{"formula": "kyawthuite (BiSbO4)", "sg": "C2/c", "lab value": "b = 4.889 Å (powder XRD, on the paper's own axes)", "xc": "revPBE", "unit-cell parameter a [Å]": 12.265, "cell parameter along the b axis [Å]": 4.999, "cell length c [Å]": 5.732, "angle between the a and c axes [°]": 102.09}
{"formula": "Ba2 Bi1 In1 Se5", "sg": "Cmc2_1", "xc": "BEEF-vdW", "formation energy from the elements [eV/atom]": -1.27}
{"formula": "elemental potassium", "sg": "Im-3m", "lab value": "longitudinal speed of sound = 2600 m/s, transverse speed of sound = 1230 m/s (bcc), Debye temperature = 99 K (calorimetric, average over temperature range)", "xc": "vdW-DF-cx", "vL [km/s]": 2.39, "transverse acoustic velocity [km/s]": 1.21, "T_Debye [K]": 89.9}
{"formula": "2H-tungsten(IV) selenide", "sg": "P6_3/mmc", "case": "geometry: r2SCAN-rVV10", "lab value": "band gap = 1.25 eV (an indirect gap, at an unstated temperature)", "xc": "r2SCAN0", "calculated Eg [eV]": 2.25}
{"formula": "half-Heusler zirconium nickel stannide", "lab value": "a = 6.115 Å (powder X-ray diffraction)", "xc": "optB88-vdW", "unit-cell parameter a [Å]": 6.140}
{"formula": "hexagonal cadmium(II) selenide", "lab value": "Young's modulus = 50 GPa, C11 = 74.9 GPa (single crystal, 298 K), C12 = 45.16 GPa (hexagonal, single crystal, 298 K), C13 = 39.3 GPa (hexagonal, single crystal, constant electric field), C33 = 83.55 GPa (hexagonal, single crystal, 298 K)", "xc": "r2SCAN meta-GGA", "E_iso [GPa]": 41.0, "C11 [GPa]": 72.6, "C12 [GPa]": 44.0, "C13 [GPa]": 37.1, "C33 [GPa]": 81.9}
{"formula": "B2 Co3 Lu1", "sg": "P6/mmm", "lab value": "a = 4.959, c = 3.035 Å (diffraction)", "xc": "HSEsol", "unit-cell parameter a [Å]": 4.961, "cell length c [Å]": 2.889}
{"formula": "caesium silver bismuth bromide", "sg": "Fm-3m", "case": "geometry: r2SCAN-rVV10", "lab value": "Cs2AgBiBr6 (Fm-3m): smallest direct gap = 2.5 eV (film, optical absorption)", "xc": "G₀W₀@r2SCAN", "calculated direct band gap [eV]": 3.81}
{"formula": "bismuthinite (Bi2S3)", "sg": "Pnma", "lab value": "static permittivity = 100 (single crystal)", "xc": "r2SCAN meta-GGA", "static relative permittivity": 63.7}
{"formula": "orthorhombic VIr", "lab value": "a = 5.791, b = 6.756, c = 2.796 Å (diffraction, on the paper's own axes)", "xc": "r2SCAN-L", "unit-cell parameter a [Å]": 5.791, "cell parameter along the b axis [Å]": 6.754, "cell length c [Å]": 2.817}
{"formula": "α-tungsten monoboride", "sg": "I4_1/amd", "lab value": "WB (β, orthorhombic Bf CrB-type, Cmcm): Young's modulus = 608 GPa", "xc": "PBE+D3", "shear modulus (isotropic average) [GPa]": 219, "E_iso [GPa]": 546, "ν_iso": 0.248, "C11 [GPa]": 590, "C12 [GPa]": 246, "C13 [GPa]": 241}
{"formula": "NaYbP2S6", "sg": "P-1", "xc": "BEEF-vdW", "unit-cell parameter a [Å]": 7.009, "cell parameter along the b axis [Å]": 7.247, "cell length c [Å]": 9.367, "lattice angle α [°]": 86.62, "angle between the a and c axes [°]": 87.14, "unit-cell parameter γ [°]": 88.37}